DFT results

With HSE06, we obtain for a sheet of Ge2SSe (space group Pmc21) (1 layer) (remark: doubtful: the step to a band edge, which was taken from another method's bands, may not hold here) an ionisation energy of 5.0 eV. Experimentally, Ge2SSe (alloy, Pnma) has an ionisation energy of 5.6 eV (XPS). Calculations on the hafnium zirconate(010) surface (space group Pc, no. 7) (5.0 Å thin film) with HSE06@PBE yield an ionisation energy of 8.4 eV.